DFT results

With LDA (VWN), we obtain for 2H-WTe2 (under uniaxial strain of +0.75% in the [1-100] direction) a calculated electronic band gap of 0.80 eV. Experiment gives WTe2 (6-layer polytype, Pmn21) a band gap of 0.03 eV (film, doped, 2 layers, 10 K, ARPES).
With DFT (PBEsol), we obtain for Al2PAs (R3m) (-1.5% [1-100] uniaxial strain, lateral dimensions fixed) a calculated electronic band gap of 1.10 eV.
Calculations on Sr2AsH (P4/mmm) with DFT (LDA) yield a calculated electronic band gap of 0.00 eV.
With DFT (PBEsol), we obtain for hcp Ir (P63/mmc) (-1% biaxial strain in the (0001) plane) a calculated electronic band gap of 0.00 eV. When unstrained Ir (Fm-3m) is measured, the band gap is 0 eV (a metal, no gap).